Computed values

Ge4 Pd1 Pt3 [Pm, #6]; GGA-PBE; DOS within ~0.2 eV of EF: 0.271 states/eV per atom
wurtzite InSb [P63mc], -0.75% uniaxial strain along [1-100]; GGA-PBEsol; strain energy per atom: 0.281 meV atom⁻¹; σ (uniaxial, tension positive): -0.389 GPa
InGa5N6 [Cm]; r²SCAN; average volume per atom: 12.1 Å^3/atom
Sr2LaRuO6 [R-3], +1.5% biaxial strain in the (11-20) plane; GGA-PBE; net spin moment: 0.30 μB/atom
cubic perovskite SrTiO3, biaxial ε∥ = -2%, (111) plane; GGA-PBEsol; lattice parameter a: 3.862 angstrom; ρ: 5.293 g/cm³; average nearest-neighbor distance: 2.085 angstrom; shortest bond length from Sr to its first coordination sphere: 2.700 angstrom; longest Sr bond length in the first coordination shell: 2.762 angstrom; perpendicular strain ε⊥ along the (111) normal: 1.368 % [expt.: unstrained SrTiO3 (Pm-3m): density 5.13 g/cm³ (synthetic); unstrained SrTiO3 (cubic perovskite, Pm-3m): a = 3.901 Å (ceramic, 300 K, powder XRD)]
Pt1 S2 [P-3m1, #164], ε = +3% along [1-100], all other strain components zero; PBE+D3(BJ); average nearest-neighbor distance: 2.399 angstrom; shortest bond length from Pt to its first coordination sphere: 2.399 angstrom; longest Pt bond length in the first coordination shell: 2.422 angstrom
In3 N4 Y1 [C2/m, #12]; GLLB-SC; calculated min. direct gap: 1.376 eV
Li2TaNbO6 [P4/m]; HSE06@PBE; calculated min. direct gap: 4.228 eV
S4 Ta1 W1 [P-6m2, #187]; r²SCAN (remark: doubtful: it includes the strain energy of another functional's geometry); ΔEf: -1.03 eV atom⁻¹
YMn4Ni3O12 [Im-3]; PBE+U; calculated lowest unoccupied minus highest occupied band energy on the Brillouin-zone sampling grid (can exceed the band gap, 0 if smaller than 0.1 eV): 0.00 eV
ReTcB4 [C2/m], +1.5% biaxial strain in the (001) plane; GGA-PBEsol; longest Re bond length in the first coordination shell: 2.277 angstrom; perpendicular strain ε⊥ along the (001) normal: -0.711 %
B1 VC, biaxial ε∥ = -2%, (001) plane; PET-OMat-S (machine-learned potential); average volume per atom: 8.7 Å^3/atom [expt.: unstrained VC (Fm-3m): volume 9.14 Å³/atom (diffraction)]
As6 Ga8 P1 Sb1 [Pmm2, #25]; PET-OMAD-S (machine-learned potential); average volume per atom: 23.0 Å^3/atom
Ga5 In3 S2 Se6 [P3m1, #156], biaxial ε∥ = +1%, (0001) plane; r2SCAN+D3(BJ); lattice parameter a: 3.846 angstrom; c-axis lattice parameter: 32.41 angstrom; ρ: 4.924 g/cm³; average nearest-neighbor distance: 2.500 angstrom; shortest bond length from In to its first coordination sphere: 2.514 angstrom; longest In bond length in the first coordination shell: 2.783 angstrom
Ba1 Ca1 O6 Ru2 [Amm2, #38]; AM05 (remark: doubtful: it includes the strain energy of another functional's geometry); ΔEf: -1.79 eV atom⁻¹
cubic Laves phase ZrV2, biaxial ε∥ = -1.2%, (001) plane; GGA-PBEsol; calculated electronic band gap: 0.00 eV [expt.: unstrained ZrV2 (Fd-3m): band gap 0 eV (a metal, no gap)]
Ni3Si5P [P3m1]; GGA-PBEsol; average volume per atom: 13.2 Å^3/atom
O4 P1 V1 [Cmmm, #65], biaxial ε∥ = +1.2%, (001) plane; GGA-PBEsol; calculated electronic band gap: 0.00 eV
Hf3 N4 Ti1 [Pmm2, #25], -0.75% axial strain in the [001] direction; r²SCAN; longest Ti bond length in the first coordination shell: 2.211 angstrom; mean transverse normal strain: 0.160 %
Ge3Sn [P-4m2]; GFN1-xTB (tight binding); average volume per atom: 26.1 Å^3/atom
Br3 Nb1 O1 [C2/m, #12], in the PaOBr3 lattice; r2SCAN+D3(BJ); average nearest-neighbor distance: 2.324 angstrom; mean distance between the niobium site and the 3 closest atoms: 2.077 angstrom
Au2 Co1 Cu1 Sn4 [P2/m, #10], +1.5% axial strain in the [001] direction; GGA-PBEsol; average volume per atom: 19.6 Å^3/atom
Cu1 In1 O6 Sn2 [Pmm2, #25], +2.4% axial strain in the [001] direction; MACE-MPA-0 (machine-learned potential); strain energy per atom: 2.227 meV atom⁻¹; σ (uniaxial, tension positive): 2.047 GPa
Nb2 W5 [C2/m, #12], ε = +2% along [100], all other strain components zero; r²SCAN; DOS within ~0.2 eV of EF: 0.416 states/eV per atom; strain energy per atom: 8.355 meV atom⁻¹; σ (uniaxial, tension positive): 7.752 GPa
Ga2 Se1 Te1 [R3m, #160]; HSE03; calculated electronic band gap: 0.81 eV [expt.: GaTe0.5Se0.5 (alloy, monoclinic, C2/m): band gap 1.8 eV (nanostructure, photoluminescence)]
Ge3 Si1 Sn2 [Imm2, #44], biaxial ε∥ = -1%, (001) plane; PET-OMat-S (machine-learned potential); strain energy per atom: 1.478 meV atom⁻¹; mean biaxial stress (tension positive): -0.885 GPa
Co2 Hg1 Y2 [P4/mbm, #127]; GGA-PBE; lattice parameter a: 7.126 angstrom; c-axis lattice parameter: 3.911 angstrom
In2Al5P7 [I-4m2]; SevenNet-l3i5 (machine-learned potential); elastic stiffness constant C44: 48.84 GPa
Bi1 K2 O6 Ta1 [P4/mmm, #123], P = 4 GPa; vdW-DF-cx; average volume per atom: 13.7 Å^3/atom
Na2V2CrO7 [P-421m]; PBE+U; average volume per atom: 16.4 Å^3/atom
Ni8GeSi7 [Pm], +1.5% biaxial strain in the (100) plane; GGA-PBEsol; DOS within ~0.4 eV of EF: 0.293 states/eV per atom; strain energy per atom: 3.951 meV atom⁻¹; mean biaxial stress (tension positive): 3.059 GPa
Al2 In1 N4 Y1 [C2/m, #12]; WC; me*: 0.50 mₑ